First-principles data

According to DFT (PBEsol), PtCoNi<sub>4</sub> (#47) has a formation energy from the elements of -0.02 eV/atom. At the HSE06 hybrid DFT level, LuNiGa<sub>5</sub> (#123) (ε<sub>biax</sub> = +4.5% in the (001) plane) shows a volume of 18.0 A^3/atom. According to SCAN0, AuGaS<sub>2</sub> (#122) (lattice parameters set to AgGaS<sub>2</sub> values) has a calculated band gap of 1.76 eV. At the rev-vdW-DF2 level, Hg<sub>4</sub>SnS<sub>4</sub>Te (#160) shows a formation energy from the elements of -0.18 eV/atom. At the rVV10 level, C<sub>5</sub>H<sub>5</sub>NSe<sub>3</sub> (#2) shows a calculated band gap of 0.55 eV. According to WC, GaAlPAs (#156) (ε<sub>biax</sub> = -1.5% in the (0001) plane) has an effective mass of electrons of 0.25 mₑ. According to mBEEF, Ti<sub>6</sub>N<sub>6</sub>TeS<sub>2</sub> (#162) has a volume of 12.7 A^3/atom. At the EV93 level, ordered GaP<sub>0.4</sub>As<sub>0.6</sub> (#119) (lattice parameters set to In<sub>5</sub>P<sub>2</sub>As<sub>3</sub> values) shows a calculated band gap of 0.00 eV. In the lab, unstrained GaP0.4As0.6 (alloy, F-43m) shows a band gap of 1.91 eV (300 K). At the DFT (PBEsol) level, YAu<sub>2</sub>GaAl (#129) (ε<sub>biax</sub> = +0.8% in the (001) plane) (remark: doubtful) shows a total energy per atom referenced to zero strain of 0.796 meV/atom. According to HSE06+BSE, CaTiPb<sub>2</sub>O<sub>6</sub> (#216) has an optical reflectivity at a wavelength of 589 nm of 18.72 % and a refractive index at 589 nm of 2.525. According to rMS-RPBEl, Pt<sub>4</sub>CuZn<sub>3</sub> (#139) has a density of electronic states g(E) within roughly 0.2 eV on either side of the Fermi level of 0.276 states/eV per atom. At the PET-OMat-S (machine-learned potential) level, AuAg<sub>2</sub>In<sub>2</sub> (#107) shows a C11 of 63.44 GPa, a C12 of 71.94 GPa, a C13 of 55.27 GPa, a C33 of 92.83 GPa and a C44 of 22.19 GPa. According to DFT (PBEsol), Pd<sub>8</sub>SbP<sub>2</sub> (#12) (ε<sub>biax</sub> = -1.5% in the (100) plane) has a calculated band gap of 0.00 eV. According to HSE06 hybrid DFT, CdBAsO5 (P3121) has a calculated E<sub>g</sub> (direct) of 3.581 eV. At the r2SCAN meta-GGA level, La4Rh4InGa (C2/m) shows a formation energy from the elements of -0.82 eV/atom. At the HSE06 hybrid DFT level, Ag<sub>3</sub>Pd<sub>2</sub>Sn (#5) (7.5 GPa) shows a calculated band gap of 0.00 eV. At the RPA@r2SCAN level, KPtO6I (P312) (remark: doubtful: it includes the strain energy of another functional's geometry) shows a formation energy from the elements of -0.74 eV/atom. According to HSE06 hybrid DFT, AgAlTiS<sub>4</sub> (#5) has a calculated density of 3.168 g/cm3, a mean nearest-neighbour distance of 2.268 Å, a lattice parameter along the a axis of 7.936 Å, a cell length b of 10.49 Å, a lattice parameter c of 12.38 Å and a β (conventional cell) of 108.4 deg. At the DFT (PBEsol) level, AsNi<sub>2</sub>GaO<sub>6</sub> (#146) shows an elastic Debye temperature θ<sub>D</sub> of 579.2 K. According to rev-vdW-DF2, Ag<sub>2</sub>InNiF<sub>8</sub> (#10) has a volume of 14.5 A^3/atom. At the WC level, RhCo (#166) (remark: doubtful: it includes the strain energy of another functional's geometry) shows a formation energy from the elements of 0.09 eV/atom. At the PET-OMAD-S+D3(BJ) (machine-learned potential) level, Ga5Al2As5Sb2 (R3m) (+4.5% uniaxial strain along [0001]) shows a volume of 24.2 A^3/atom. At the r2SCAN meta-GGA level, Mo<sub>2</sub>W<sub>2</sub>PdPt<sub>7</sub> (#25) (ε<sub>biax</sub> = +1.5% in the (001) plane) shows a volume of 15.5 A^3/atom. At the rMS-RPBEl level, RbKO6 (C2/m) shows a calculated band gap of 0.00 eV. According to r2SCAN meta-GGA, V<sub>2</sub>SnO<sub>6</sub> (#162) (antiferromagnetic order between adjacent (0001) planes) has a lattice parameter along the a axis of 4.889 Å, a lattice parameter c of 4.514 Å, a calculated density of 5.625 g/cm3 and a mean nearest-neighbour distance of 1.935 Å. At the r2SCAN meta-GGA level, ordered In<sub>0.6</sub>Al<sub>0.4</sub>P (#160) (ε<sub>biax</sub> = -3% in the (11-20) plane, all other strains zero) shows an effective mass of electrons of 0.39 mₑ. According to MACE-MPA-0 (machine-learned potential), BaCrS<sub>2</sub> (#129) (ε<sub>biax</sub> = +3% in the (001) plane) has a volume of 25.8 A^3/atom. According to r2SCAN meta-GGA, Ca<sub>4</sub>Hf<sub>3</sub>O<sub>10</sub> (#139) (lattice parameters set to Sr<sub>4</sub>Hf<sub>3</sub>O<sub>10</sub> values) has a mean nearest-neighbour distance of 2.182 Å and an average first-shell bond length around the Ca site of 2.867 Å. According to r2SCAN meta-GGA, Ga<sub>2</sub>Sn<sub>4</sub>BiAs (#39) has a distance from gallium to the furthest atom in its first coordination sphere of 2.683 Å. According to r2SCAN meta-GGA, BiOF (R-3m) has a C33 of 101.2 GPa, a C44 of 31.58 GPa, a Poisson's ratio from the Hill-averaged bulk and shear moduli of 0.302, a polycrystalline longitudinal sound velocity of 3.823 km s⁻¹, a transverse wave speed c<sub>T</sub> in a polycrystalline solid of 2.034 km s⁻¹ and an elastic Debye temperature θ<sub>D</sub> of 271.6 K. At the DFT (PBEsol) level, copper(II) hexafluorotitanate (CuTiF<sub>6</sub>) (#87) shows a largest local magnetic moment (spin contribution) of 0.770 Bohr magnetons. According to HSE06+D3, SiHBr<sub>3</sub> (#173) (8 GPa) has a calculated band gap of 5.12 eV.